DFT results

crystal	symmetry	method	computed VBM–CBM gap [eV]	experimental value
SrSnN2	R-3m	HSE06	2.2	-
monoclinic Na2GeO3	C2/m	r2SCAN	4.0	-
orthorhombic CdCs2S2	Ibam	r2SCAN	2.8	-
YMgSi	Pnma	r2SCAN	0.0	-
Mg3Cd2O4(OH)2	P-3m1	r2SCAN+rVV10	2.5	-
monoclinic RuAg2SbO6	Pm	r2SCAN	0.3	-
PbFCl-type LaSF	-	HSE06	2.4	band gap = 2.8 eV (optical absorption edge)
trigonal ReVCl6	P31m	r2SCAN+U	1.1	-
ZrSiO4	R-3m	HSE06	6.3	ZrSiO4 (phase not stated): band gap = 6.5 eV
tetragonal InCuSiS4	I-4	HSE06	2.7	-
cubic Hg3Te2Br2	I213	r2SCAN	2.2	band gap = 2.7 eV (cubic)
Y2SiBr2	R-3m	HSE06	0.4	-
orthorhombic ZnIrC2N2	Cmcm	r2SCAN	0.0	-
monoclinic POF3	P21/c	r2SCAN+D4	6.8	-
rhombohedral VMnCsO4	R-3m	r2SCAN+U	3.2	-
V2OCl2	Fddd	r2SCAN+U	1.6	-
orthorhombic ReThB4	Cmmm	r2SCAN	0.0	-
SbTeBr	P3m1	vdW-DF3-opt2	0.6	-
rhombohedral Sn2Cs2O3	R-3m	HSE06	1.6	-
orthorhombic Fe3Sr2O6Cl	Fmm2	r2SCAN	2.6	-
CsMgI3	Pm-3m	HSE06	2.1	CsMgI3 (CsNiCl3 type, P63/mmc): band gap = 4.8 eV (approximate value)
rhombohedral PdFeCu3O8	R3m	r2SCAN	0.6	-
trigonal Tl2RbIBr2	P-3m1	HSE06	3.4	-
orthorhombic TiRhNaO4	Cmc21	HSE06	3.1	-